Cs2P2S6 in Immm, temperature: 900, bands: hse06, doping: 19 by Boltzmann transport at a constant relaxation time (r²SCAN's bands fitted to HSE06's, with spin-orbit coupling) => thermopower at 900 K for 10¹⁹ cm⁻³ hole doping within the constant scattering time approximation 548 μV K⁻¹, conductivity mass of holes (p = 10¹⁹ cm⁻³, T = 900 K) 2.59 m₀, Fermi surface complexity factor at a hole concentration of 10¹⁹ cm⁻³ and 900 K 0.9, peak thermoelectric power factor (PF) for holes at 900 K with a constant relaxation time of 10 fs 23.3 μW/(cm K²), p-type PF_max (best axis, 900 K, τ = 10 fs) 52.9 μW/(cm K²), p-type power factor anisotropy at 900 K (best-axis peak over worst-axis value at the same doping) 13.6
TaTiSi in Fmmm by r2SCAN => spectral width of the hyperbolic region 0.00 eV, CIELAB chroma 2, L* 77.6, a* (redness/greenness) 2, b* (yellowness/blueness) 1, lowest plasma energy ħω_p over all polarisations 3.00 eV
rhombohedral GeSe in R3m by r²SCAN+rVV10 => shear modulus μ 27 GPa, tensile modulus 67 GPa
In4CdAs4Se in R3m by r2SCAN => r2SCAN electron-phonon coupling constant λ at a doping of 0.1 holes per atom 0.31, Allen–Dynes log-average phonon frequency (0.1 holes/atom, r2SCAN) 9.9 meV, r2SCAN superconducting transition temperature from anisotropic theory with 0.1 holes per atom 0.0 K, superconducting T_c at 0.1 holes/atom (r2SCAN) 0.0 K
TiLi4O4 in Cmcm by r2SCAN => calculated bandgap 5.20 eV
Sr2CoSi2O7 in P-421m by r²SCAN+U, with HSE06's ε∞ => highest phonon frequency at Γ with the non-analytical term correction 1070 cm^-1
AlTi2C MAX phase in P63/mmc by r2SCAN => shear modulus μ 123 GPa, tensile modulus 289 GPa; vs experiment: shear modulus 118.8 GPa (300 K, resonant ultrasound spectroscopy), Young's modulus 277.6 GPa (300 K, resonant ultrasound spectroscopy)
V2ZnO4 in I41/a by r²SCAN+U => shear modulus μ 72 GPa, tensile modulus 191 GPa
MgBeSe2 in I-42d by HSE06 => heat of formation -1.13 eV per atom
CdSe in P3221 by AMSET without the carriers' screening of phonons (r²SCAN's bands fitted to HSE06's, with spin-orbit coupling) => fraction of electron scattering due to polar phonons in the pure crystal at 600 K 98 %, thermoelectric power factor (PF) anisotropy ratio, best/worst axis, with electron doping optimised for the best axis (AMSET, T = 600 K) 1.0, AMSET power factor at 600 K and optimal electron doping along the most favourable axis 2.3 μW/(cm K²), σ (AMSET, n_e = 10¹⁹ cm⁻³, T = 600 K) 121 S/cm, electron drift mobility μ computed using AMSET at a carrier density of 10¹⁹ cm⁻³ and 600 K 76 cm²/(V s)
Sc2SnC in P63/mmc by r2SCAN => shear modulus μ 68.8 GPa, tensile modulus 168 GPa
ScGeTe4 in Cmc21 by HSE06+D3 => calculated bandgap 0.00 eV